Within r2SCAN+rVV10, RhAl31Sb8As24 (R3m) is found to have a modulus of elasticity in shear of 38 GPa and a Young's modulus of 97 GPa.

BaZrTe3 (Pnma) was studied in r2SCAN+rVV10, where its density ρ equals 6.06 g/cm³, its decomposition energy (negative if stable) equals -2 meV atom⁻¹ and its cohesive energy equals 4.63 eV/atom.

LiCd2GaTe4 (I-4) was studied in r2SCAN+rVV10, where its volume equals 31.7 A^3/atom.

Within HSE06, on the structure from r2SCAN+U, pyrophanite (MnTiO3) (R-3) is found to have an optical permittivity ε_opt of 5.06.

Within r2SCAN+rVV10, Zr4O5N2 (I4cm) (no spin) is found to have a formation enthalpy of -3.13 eV/atom.

zincblende ZnS (F-43m) was studied in r2SCAN meta-GGA, where its theoretical E_g equals 2.69 eV. As measured, it has a band gap of 3.84 eV (β, zincblende).

Within r2SCAN meta-GGA, the Mn2Al13(010) surface (P-1) is found to have a surface energy of 1.06 J m-2.

Within r2SCAN+rVV10, the Ag3SbSe4(103) surface (I-42m) (remark: perhaps lowered by a distortion) is found to have a surface energy of 0.39 J m-2.

Within the study of doping limits (r2SCAN, against HSE06's band edges), AgMg2AlTe4 (I-42m) is found to have an n-type dopability limit below the conduction-band minimum (CBM) of 0.95 eV and a p-type pinning level E_pin − E_VBM of 0.53 eV.

MoPt5 (C2/m) was studied in r2SCAN meta-GGA, where its volume equals 15.2 A^3/atom.

Within RPBE, the CdIn4Sb4S(11-20) surface (R3m) (remark: relaxed again to a volume 9% larger than its try's) is found to have an oxygen adsorption energy calculated with the RPBE functional of 0.93 eV, an E_ads of CO (RPBE) of -0.05 eV and a DFT-RPBE adsorption energy of atomic oxygen minus that of CO of 0.98 eV.

CdC2N2H10Cl4 (P21/c) was studied in r2SCAN+D4, where its elongation of the equilibrium crystal shape equals 1.42, its ECS flatness equals 1.067, its area fraction of the dominant facet family in the Wulff shape equals 34 %, its weighted surface energy of the Wulff shape equals 0.29 J m-2, its formation energy ΔE_f for a 5 nm crystallite equals -0.612 eV/atom and its sphericity Ψ of the equilibrium particle shape equals 0.89.

Within r2SCAN meta-GGA, VAl5 (P6322) is found to have a magnetic moment per atom of 0.00 μB/atom.

Within r2SCAN, from the Fermi surface, CaCo3Si2 (Imma) is found to have a ⟨ħω_p⟩ of 2.29 eV.

CaSnSiO5 (C2/c) was studied in r2SCAN+rVV10, where its volume equals 12.1 A^3/atom. When CaSnSiO5 (C2/c) is measured, the volume is 12.17 Å³/atom (diffraction).

MgTiN2 (P63/mmc) was studied in HSE06 hybrid DFT, where its theoretical E_g equals 0.85 eV.